{"compound": "ordered Ge0.25Si0.75C", "space_group": "P3m1", "method": "PBEsol+SOC", "remark": "doubtful: it includes the strain energy of another functional's geometry", "ΔHf [eV atom⁻¹]": -0.09}
{"compound": "ordered Sn0.4Ge0.3Si0.3", "space_group": "R3m", "method": "revTPSS", "remark": "doubtful: it includes the strain energy of another functional's geometry", "ΔHf [eV atom⁻¹]": 0.13}
{"compound": "rock-salt lithium chloride", "method": "PBE", "ΔHf [eV atom⁻¹]": -1.97, "observed": "formation enthalpy -408.5 kJ/mol, or -2.117 eV/atom (compiled standard enthalpy)"}
{"compound": "Hf4VCN4", "space_group": "R3m", "method": "SevenNet-l3i5 (machine-learned potential)", "ΔHf [eV atom⁻¹]": -1.47}
{"compound": "HfPtSe4", "space_group": "P2/m", "method": "optB88-vdW", "remark": "doubtful: it includes the strain energy of another functional's geometry", "ΔHf [eV atom⁻¹]": -0.79}
{"compound": "InGa2P3", "space_group": "P63mc", "method": "LDA", "ΔHf [eV atom⁻¹]": -0.32}
{"compound": "CsCdN3O6", "space_group": "R3", "method": "MACE-MPA-0+D3(BJ) (machine-learned potential)", "ΔHf [eV atom⁻¹]": -0.90}
{"compound": "HfZrWN3", "space_group": "P3m1", "method": "RPBE", "ΔHf [eV atom⁻¹]": -0.92}
{"compound": "KLaTi2O6", "space_group": "P4/mmm", "method": "PBE", "ΔHf [eV atom⁻¹]": -3.07}
{"compound": "PtGe3S2Se2", "space_group": "Imm2", "method": "optB88-vdW", "ΔHf [eV atom⁻¹]": -0.25}
{"compound": "NaAu4Sb2", "space_group": "R-3m", "method": "PBE", "ΔHf [eV atom⁻¹]": -0.13}
{"compound": "Ba3RhVO7", "space_group": "I4mm", "method": "PBEsol", "ΔHf [eV atom⁻¹]": -2.36}
{"compound": "Ba2ZrTiO6", "space_group": "P4/mmm", "method": "SevenNet-0+D3(BJ) (machine-learned potential)", "ΔHf [eV atom⁻¹]": -3.28}
{"compound": "AlGa7PAs7", "space_group": "Cm", "method": "MACE-MPA-0 (machine-learned potential)", "ΔHf [eV atom⁻¹]": -0.38}
{"compound": "AgLiTcCl6", "space_group": "R3", "method": "optB88-vdW", "ΔHf [eV atom⁻¹]": -1.09}
{"compound": "PbTiO2Te", "space_group": "P4/mmm", "method": "PBEsol", "ΔHf [eV atom⁻¹]": -1.29}